1. LaAlO3 (lanthanum aluminate) (P-3m1): DFT (PBEsol) volume 12.5 Å3/atom; vs measured: LaAlO3 (Pm-3m): volume = 11.08 Å³/atom (diffraction)